Simulation summary

Q: What does DFT-r2SCAN give for rhombohedral Sr₂PtAl (R3m, #160) (uniaxial [112̄0] strain of -1%)?
A: The volume is 34 Å³/atom.

Q: What does B3LYP give for Pb2CdSnS4 (R-3m) (on the lattice of Pb2CdSnSe4)?
A: The calculated smallest direct gap is 1.512 eV.

Task: estimate the vdW-DF2 result for Y2Pt2In (Immm) (remark: doubtful: it relaxed to a cell whose proportions differ from the given one's by over 8%).
Answer: volume 24 Å³/atom

Q: What does PET-OMat-S (machine-learned potential) give for monoclinic CaAsH (P2₁/m, #11)?
A: The shear modulus (Hill average) is 21.89 GPa, the Young's modulus (Hill average) is 55.26 GPa, the Poisson's ratio (Hill average) is 0.262, the longitudinal speed of sound in a polycrystal is 4.511 km/s, the transverse speed of sound in a polycrystal is 2.561 km/s and the elastic Debye temperature is 316.3 K.

Task: estimate the DFT-r2SCAN result for chalcopyrite MgSiN₂ (I4̄2d, #122) (20 GPa).
Answer: calculated band gap 4.2 eV
In experiments on MgSiN2 (wurtzite-type superstructure, orthorhombic, Pna21) at ambient pressure, the band gap is 5.6 eV (powder, X-ray absorption and emission spectroscopy).

Task: estimate the MS-B86bl result for Ca2RhPt3 (R-3m) (+6.75% shear strain between [1-100] and [0001]).
Answer: density of states within about 0.2 eV of the Fermi level 0.431 states/eV per atom, energy relative to the unstrained cell 18.30 meV/atom and shear stress 4.722 GPa

Task: estimate the DFT-HSE06 result for Ru4Zn2SnGe (P4/mmm) (remark: doubtful: it includes the strain energy of another functional's geometry).
Answer: energy of formation -0.2 eV/atom

Q: What does HSE06+BSE give for hexagonal CsCaCO₃F (P6̄m2, #187) (constrained to the CsPbCO₃F lattice)?
A: The binding energy of the lowest direct exciton is 1.707 eV and the refractive index at 589 nm with excitons is 1.691.

Q: What does PET-MAD-S 1.6 (machine-learned potential) give for rhombohedral SrTiCl₆ (R3̄m, #166)?
A: The elastic constant C11 is 5.64 GPa, the elastic constant C12 is 2.99 GPa, the elastic constant C13 is 6.44 GPa, the elastic constant C33 is 71.91 GPa and the elastic constant C44 is 3.97 GPa.

Task: estimate the vdW-DF-C09 result for trigonal HfTi₂Pt₉ (P3̄m1, #164) (remark: doubtful: it includes the strain energy of another functional's geometry).
Answer: energy of mixing from TiPt3 and HfPt3 in the Pm-3m structure 5.576 meV/atom

Q: What does DFT-r2SCAN give for orthorhombic Cu₃ScS₄ (Cmmm, #65)?
A: The energy of formation is -0.8 eV/atom.

Q: What does DFT-PBEsol give for triclinic Cd₂HgS₂Se (P1, #1) (remark: without LO-TO splitting)?
A: The top optical phonon is 317 cm-1.

Task: estimate the r2SCAN+rVV10 result for tetragonal CaSc₂Pd₃ (P4/mmm, #123).
Answer: volume 19 Å³/atom

Task: estimate the DFT-r2SCAN result for Zn2STe (P3m1) (+1.5% uniaxial strain along [0001]).
Answer: mean transverse strain -0.351 %

Q: What does rVV10 give for rhombohedral CS₂ (R3̄c, #167) (4 GPa) (remark: without LO-TO splitting)?
A: The top optical phonon is 1535 cm-1.
As measured, CS2 (Cmce) at ambient pressure has a highest zone-centre phonon of 1530 cm⁻¹ (ATR infrared).

Q: What does PET-MAD-S 1.6 (machine-learned potential) give for LiAgGa2Se3Te (P1)?
A: The bulk modulus is 42 GPa.

Task: estimate the DFT-r2SCAN result for tetragonal SrY₂Ag₂Au (I4mm, #107).
Answer: volume 25 Å³/atom

Task: estimate the HSE12 result for ε-TiO (remark: without LO-TO splitting).
Answer: top optical phonon 614 cm-1

Task: estimate the DFT-r2SCAN result for orthorhombic Rb₂NaAgTiTe₄ (C222, #21).
Answer: lowest optical phonon at the zone centre (negative if imaginary) 15.20 cm⁻¹

Task: estimate the PBE0+SOC result for rhombohedral CdIn₄P₄Se (R3m, #160) (sheared by +1.2% between the [11̄00] and [112̄0] axes).
Answer: calculated smallest direct gap 1.797 eV, energy relative to the unstrained cell 0.417 meV/atom and shear stress 0.425 GPa

Task: estimate the DFT-r2SCAN result for K3SbS2Se2 (Fmm2) (remark: doubtful).
Answer: mean electron mass 0.94 m_e

Task: estimate the DFT-HSE06 result for rhombohedral ordered Sc₀.₂In₀.₆Al₀.₂N (R3m, #160) (uniaxial [11̄00] strain of +3%).
Answer: mean transverse strain -0.892 %

Q: What does DFT-HSE06 give for tetragonal ScAu₅ (P4/mmm, #123) (constrained to the YAu₅ lattice)?
A: The calculated band gap is 0.0 eV.

Q: What does r2SCAN+D3(BJ)-ATM give for CaSr3S4 (P4/mmm)?
A: The static permittivity is 11.

Q: What does DFT-r2SCAN give for CuAlS2 (P63/mmc)?
A: The static permittivity is 9.
Experimentally, CuAlS2 (I-42d) has a static permittivity of 7.

Q: What does DFT-HSE06 give for wurtzite AlN (P63mc)?
A: The calculated band gap is 5.6 eV.
When AlN (P63mc) is measured, the band gap is 5.9 eV (hexagonal, 293 K).

Q: What does DFT (LDA) give for TiTaN (P4/mmm)?
A: The energy of formation is -1.4 eV/atom.

Q: What does MACE-MPA-0 (machine-learned potential) give for cubic Mg₆HfO₈ (Fm3̄m, #225)?
A: The energy of formation is -2.9 eV/atom.

Q: What does RPA@r2SCAN give for VNb2CN2 (Amm2)?
A: The energy of formation is -0.8 eV/atom.

Task: estimate the PET-MAD-S 1.6 (machine-learned potential) result for MgZnO2 (P-4m2) (+2% uniaxial strain along [001]).
Answer: volume 12 Å³/atom

Q: What does PET-OMat-S (machine-learned potential) give for cubic ordered VGe₀.₂₅Sn₀.₇₅ (P4̄3m, #215) (remark: not the ground state)?
A: The volume is 28 Å³/atom.

Task: estimate the DFT (LDA) result for orthorhombic Cd₂Ag₃ (Immm, #71).
Answer: volume 17 Å³/atom